DFT results

According to PET-OMAD-S (machine-learned potential), zinc-blende SiGe has an atomic volume of 21.2 A^3/atom.

At the EAM (force field) level, D022 TiAl3 [I4/mmm] (+1.6% uniaxial strain along [001]) (remark: doubtful: it relaxed to a cell whose proportions differ from the given one's by over 8%) shows an E_strain of 1.078 meV/atom and a uniaxial stress σ (positive in tension) of 1.308 GPa.

According to revTPSS, rhombohedral ZnMgO2 [R3m] has a theoretical minimum direct band gap of 1.632 eV. In the lab, ZnMgO2 (alloy, P63mc) shows a band gap of 4.5 eV (film).

At the PET-OMAD-S (machine-learned potential) level, rutile ZnF2 [P42/mnm] (+1% biaxial strain in the (001) plane) shows an E_strain of 0.917 meV/atom and a half-trace of the in-plane stress tensor (compression negative) of 1.240 GPa.